* SrCaYRuO6 in P21: DFT-r2SCAN energy of formation -2.7 eV per atom
* Ba2 In2 O5 in Ima2, orthorhombic: DFT-HSE06 computed least direct gap 2.19 eV, computed band gap with spin-orbit coupling 2.19 eV [experiment: optical gap 2.94 eV (at an unstated temperature, by diffuse reflectance spectroscopy, on a polycrystal)]
* Cd1 Ga1 Rh2(0 0 1) in P4/mmm, tetragonal: DFT-r2SCAN surface energy 1.7 J/m²
* K2Sn(SeO4)2 in R-3m: DFT-HSE06 computed least direct gap 4.83 eV, computed band gap with spin-orbit coupling 4.37 eV
* Co1 Fe6 Si1(1 0 3) in P4/mmm, tetragonal: DFT-r2SCAN surface energy 2.5 J/m²
* Ba2GeTe2S2 in P21/m: DFT-HSE06 computed least direct gap 1.78 eV
* Hf4 N4 Sc1 in I4/m, tetragonal: r²SCAN, from the elastic constants longitudinal sound speed of a polycrystal 5.91 km/s, shear sound speed of a polycrystal 3.46 km/s, Debye temperature from the elastic constants 486 K
* Hf1 Li2 O3 in C2/m, monoclinic: r²SCAN+rVV10 volume 10 Å³ per atom
* ZnGaAlS4 in I-4, (101) surface: r²SCAN+rVV10 surface energy 0.9 J/m²
* Sc10Ga3Sb3 in P-62m, (10-12) surface: r²SCAN+rVV10 surface energy 1.4 J/m²
* SrMg8Zn15S24 in P1: r²SCANh net moment 0.0 μB per atom
* Cu3Sn4 in C2/m: r²SCAN+rVV10 net moment 0.0 μB per atom
* Ba2LuBiO6 in R-3: DFT-HSE06 computed least direct gap 3.63 eV
* Ag1 Cu3 In4 Te8 in P1, triclinic, Cu_i: a hydrogen-like model (on r²SCAN+rVV10's band mass) (remark: a hydrogen-like estimate) defect's donor level, below the conduction-band bottom 0.01 eV, defect's deepest level, from the nearer band edge 0.01 eV
* γ-Ca2SiO4 in Pnma, interstitial P: DFT-r2SCAN volume that one added P atom takes up 19.7 Å³, change of the cell's net moment with one P atom added 1 μB
* Al2 Ni1 Yb1 in Cmcm, orthorhombic: DFT-r2SCAN (remark: the magnetic order is undecided) largest atomic moment 0.30 μB, magnetisation 0.00 T, size of the spin polarisation at Fermi level 0.00 %, lead of parallel spins over the best other order -1 meV per magnetic atom
* stannite Cu2CdSiTe4 in I-42m, tetragonal: HSE06+D3 computed least direct gap 1.48 eV, computed band gap with spin-orbit coupling 1.19 eV, density 6.03 g/cm³, energy above competing phases -12 meV/atom [experiment: density 5.8811 g/cm³ (tetragonal, calculated from X-ray cell)]
* B1 Ni3(0 0 1) in Pnma, orthorhombic, no spin: r²SCAN+rVV10 surface energy 2.9 J/m²
* LaAsO4 in I41/a: HSE06 (on a learned potential's structures, which DFT didn't relax again where its forces were small, with any size correction from that potential's own relaxations, and in HSE06's lattice) migration barrier for interstitial Cu along the easiest path, by HSE06 1.156 eV
* N1 O2 Pr1 Zr1 in P2_1/c, monoclinic: DFT-r2SCAN energy of formation -3.0 eV per atom
* Ba2 O4 V1 in P2_1/c, monoclinic: r²SCAN+U density 5.33 g/cm³, energy above competing phases -8 meV/atom
* Ge1 Pt1 Se1 in Pca2_1, orthorhombic: DFT-r2SCAN volume 19 Å³ per atom [experiment: volume 18.24 Å³/atom (diffraction)]
* CuZr4S8 in F-43m, neutral S vacancy, S-rich: DFT-r2SCAN defect formation energy 3.7 eV
* Ba12Sr4PbTi15O48 in R3m: r²SCANh energy of formation -3.3 eV per atom
* Bi1 Pr2 Sn3 in Amm2, orthorhombic: DFT-r2SCAN shear modulus 37 GPa, Young's modulus 91 GPa
* Bi16 O40 S7 Ti1 in P1, triclinic: DFT-HSE06 computed least direct gap 3.61 eV, computed band gap with spin-orbit coupling 2.99 eV, density 7.36 g/cm³, energy above competing phases 76 meV/atom
* half-Heusler ZrPtSn, elements: metals: DFT-r2SCAN energy of the cheapest swap of two unlike atoms 4.32 eV
* Ba6 Na2 Nb2 O17 P2 in P-3m1, trigonal: DFT-HSE06 computed band gap 4.8 eV
* Bi2 Cs1 Tl3 in P6/mmm, hexagonal: r²SCAN+rVV10 volume 36 Å³ per atom
* Th3BSe2 in C2/m: r²SCAN+rVV10 shear modulus 51 GPa, Young's modulus 130 GPa
* In1 N48 Ta24 Y7 in Cm, monoclinic: r²SCANh computed band gap with spin-orbit coupling 1.46 eV, density 10.59 g/cm³, energy above competing phases 73 meV/atom
* h-BN, Cd_B: the study of a defect in DD-RSH-CAM (with r²SCAN+rVV10's lattice and size correction) defect's donor level by DD-RSH-CAM, below the conduction-band bottom 4.76 eV, defect's acceptor level by DD-RSH-CAM, above the valence-band top 3.14 eV, defect's deepest level by DD-RSH-CAM, from the nearer band edge 3.14 eV